Computed values

When ordered Hf₀.₇₅Zr₀.₂₅O₂ (P4̄m2) (-2.4% biaxial strain in the (001) plane) is calculated with MS2, the calculated smallest direct gap is 4.793 eV.
We ran GLLB-SC on H₂SeO₃ (P1) (at 2 GPa) and found that its calculated smallest direct gap is 7.185 eV.
Measurements on unstrained SiC (3C, F-43m) find a smallest direct gap of 6.0 eV (298 K). When 4H-SiC (-2.4% biaxial strain in the (0001) plane) is calculated with GW (G0W0 from PBEsol), the calculated smallest direct gap is 4.182 eV.
We ran PBE+D3(BJ) on InGaS2 (P-6m2) (+1.5% biaxial strain in the (0001) plane) and found that its calculated smallest direct gap is 0.755 eV.
Experimentally, TiBaO3 (P4mm) has a smallest direct gap of 3.05 eV (tetragonal, single crystal, 298 K, from k^2 extrapolation, optical absorption edge). We ran DFT (PBE) on tetragonal perovskite TiBaO₃ and found that its calculated smallest direct gap is 2.345 eV.
When Sn₄KP₃O₁₂ (R3c) (-1.2% biaxial strain in the (0001) plane) is calculated with revTPSS, the calculated smallest direct gap is 3.902 eV.
Measurements on MgGeN2 (Pna21) find a band gap of 4.28 eV (film, optical transmittance). We ran DFT (PBEsol) on MgGeN₂ (R3m) (-0.8% biaxial strain in the (0001) plane) and found that its calculated smallest direct gap is 0.276 eV.
We ran r2SCAN meta-GGA on O1-NiO2 (P-3m1) (+0.5% biaxial strain in the (0001) plane) and found that its calculated smallest direct gap is 1.398 eV.
As measured, SnBaO3 (Pm-3m) has a smallest direct gap of 3.5 eV (single crystal, onset of direct absorption, approximate, ellipsometry). We ran DFT (PBEsol) on cubic SnBaO₃ and found that its calculated smallest direct gap is 1.311 eV.
Measurements on SnZnCu2Se4 (kesterite, I-4) find a band gap of 1.0 eV (approximate value). We ran HSEsol on SnZnCu₂Se₄ (I4̄2m) and found that its calculated smallest direct gap is 0.536 eV.
We ran HSE06 hybrid DFT on ordered Ge₀.₅Sn₀.₅O₂ (Cmmm) and found that its calculated smallest direct gap is 2.830 eV.
Experimentally, unstrained Si3N4 (P31c) has an optical gap of 5.6 eV (powder, diffuse reflectance edge). We ran r²SCAN0 on α-Si₃N₄ (+3% biaxial strain in the (0001) plane) and found that its calculated smallest direct gap is 6.699 eV.
When LiH2OCl (Cmcm) (+1.5% biaxial strain in the (100) plane) is calculated with DFT (PBE), the calculated smallest direct gap is 5.316 eV.
We ran DFT (PBEsol) on SrCaAlTaO6 (F-43m) and found that its calculated smallest direct gap is 3.558 eV.
When ZnSnO₂ (P2₁/m) is calculated with HSE06@PBE, the calculated smallest direct gap is 2.228 eV.
When ordered W₀.₅Mo₀.₅Se₀.₇₅Te₁.₂₅ (P3m1) (-1% uniaxial strain along [0001]) is calculated with rev-vdW-DF2, the calculated smallest direct gap is 0.427 eV.
When Y2GeSiO7 (Pm) (+2% biaxial strain in the (001) plane) is calculated with TPSS, the calculated smallest direct gap is 4.316 eV.
Experimentally, unstrained AgCuS (room-temperature orthorhombic (beta), Cmc21) has a band gap of 1.25 eV (powder, 300 K, diffuse reflectance). We ran r2SCAN meta-GGA on AgCuS (Cmcm) (+2.4% uniaxial strain along [100]) and found that its calculated smallest direct gap is 0.750 eV.
When B₃PAsSb (P3m1) is calculated with HSE06 hybrid DFT, the calculated smallest direct gap is 2.117 eV.
When ordered KTa₀.₅Nb₀.₅O₃ (P4/mmm) (+2% biaxial strain in the (001) plane) is calculated with HSE06@PBE, the calculated smallest direct gap is 3.778 eV.
We ran DFT (PBE) on příbramite (CuSbSe₂) (Pnma) and found that its calculated smallest direct gap is 0.631 eV.
We ran PBE0@PBE on Pb4Nb2O9 (P-3m1) (at 2 GPa) and found that its calculated smallest direct gap is 4.332 eV.
When Ga₂InScO₆ (R3) (on the lattice of ScInAl2O6) is calculated with HSEsol, the calculated smallest direct gap is 5.245 eV.
When a sheet of SnO is calculated with HSE06@PBE, the calculated smallest direct gap is 3.671 eV.
When Ga₂HgSr₂O₆ (R3̄m) is calculated with HSE06@PBE, the calculated smallest direct gap is 2.088 eV.
We ran HSE06@PBE on CsGaS2-mC16 (C2/c) (-2.4% biaxial strain in the (001) plane) and found that its calculated smallest direct gap is 4.134 eV.
We ran DFT (PBEsol) on LaAgSTe (P21/c) (+1.6% biaxial strain in the (010) plane, other dimensions held) and found that its calculated smallest direct gap is 0.666 eV.
When ordered GaTe₀.₂₅Se₀.₂₅S₀.₅ (P3m1) is calculated with PBE0, the calculated smallest direct gap is 1.762 eV.
Experiment gives Al0.5In0.5N (alloy, wurtzite, P63mc) an optical gap of 2.56 eV (film, sputtered on sapphire, degenerate n-type 10^20-10^21 cm-3, Burstein-Moss shifted). When InAlN2 (P3m1) is calculated with HSE06 hybrid DFT, the calculated smallest direct gap is 1.729 eV.
When SnZnPbSe₄ (I4̄) (-1% uniaxial strain along [001]) is calculated with r²SCAN+rVV10, the calculated smallest direct gap is 1.434 eV.
We ran GW (G0W0 from PBE) on ordered Si₀.₅Ge₀.₅ (R3̄m) and found that its calculated smallest direct gap is 1.081 eV.
When TiPbO₃ (R3m) is calculated with GW (G0W0 from PBE), the calculated smallest direct gap is 3.772 eV.